DFT results

Crystal & Symmetry & Case & Functional & Remark & Volume [Å³/atom] & expt. \\
\hline
C2P2VZr3 & P-3m1 & - & HSEsol & - & 14.0 & - \\
W2SSe2Te & P3m1 & +1.6% biaxial strain in the (0001) plane & optB86b-vdW & - & 21.5 & - \\
V-Ag compound VAg5 & P2/m & - & PBEsol & - & 16.5 & - \\
In8P2As4BiSb & I-42m & - & PET-OMat-S (machine-learned potential) & - & 30.8 & - \\
CHI3 & P63 & at 8 GPa & LDA & - & 20.8 & - \\
monoclinic Cu2S3Si & - & at 5 GPa & r2SCAN0 & - & 16.7 & - \\
AgAu2Pb & Cmc21 & -0.75% biaxial strain in the (100) plane & MACE-MPA-0 (machine-learned potential) & - & 21.8 & - \\
Ti-Ag compound TiAg & Pm-3m & - & AM05 & - & 16.9 & TiAg (P4/mmm): volume = 17.17 Å³/atom (diffraction) \\
hafnium indium carbide Hf2In2C & R-3m & +1.5% biaxial strain in the (0001) plane & PET-OMat-S (machine-learned potential) & - & 20.2 & - \\
kyanite (Al2SiO5) & P-1 & -2.4% uniaxial strain along [100] & rigid-ion Morse (force field) & - & 9.0 & unstrained Al2SiO5 (P-1): volume = 9.17 Å³/atom (diffraction) \\
V-Ni compound V2Ni & I4/mmm & - & PET-OMat-S (machine-learned potential) & - & 12.7 & - \\
gallium oxide Ga6O & R-3m & - & PET-OMAD-S (machine-learned potential) & - & 20.5 & - \\
ZrTiPd2Si2 & R3m & - & LDA & - & 17.0 & - \\
Mg2Zn3S4Se & Imm2 & - & HSE06 & - & 21.5 & - \\
Hf-Fe-Al compound HfFeAl5 & P4/mmm & at 10 GPa & BEEF-vdW & - & 15.0 & - \\
WSBr2I2 & P1 & - & rev-vdW-DF2 & - & 33.9 & - \\
C13H10N4Te5 & C2 & - & r2SCAN+D3(BJ)-ATM & - & 14.9 & - \\
ordered CdSe0.5S0.5 & Pmc2_1 & - & r2SCAN & - & 27.2 & - \\
CCr4P3 & C2 & at 12 GPa & r2SCAN & - & 10.3 & - \\
ordered Ca2Sn0.5Ge0.5S3 & C2/m & - & SevenNet-l3i5 (machine-learned potential) & - & 23.4 & - \\
Co-Nb compound CoNb6 & I4/mmm & +0.75% uniaxial strain along [001] & PBEsol & - & 16.4 & - \\
TaAu & Cmme & - & MACE-MPA-0 (machine-learned potential) & - & 18.0 & - \\
Cr-Rh compound Cr3Rh7 & C2/m & - & r2SCAN & not the ground state & 13.6 & - \\
Sr-Ag compound SrAg4 & I4/mmm & +1.6% biaxial strain in the (100) plane & PET-MAD-S 1.6 (machine-learned potential) & - & 23.1 & - \\